PET-MAD-S 1.6 (machine-learned potential) gives orthorhombic GeTeO4 in Cmmm a volume of 11.9 Å³/atom.
MACE-MPA-0 (machine-learned potential) predicts that tetragonal cobalt(II) niobate in P4_2/mnm has a volume of 11.9 Å³/atom. In experiments on CoNb2O6 (Pbcn), the volume is 11.32 Å³/atom (diffraction).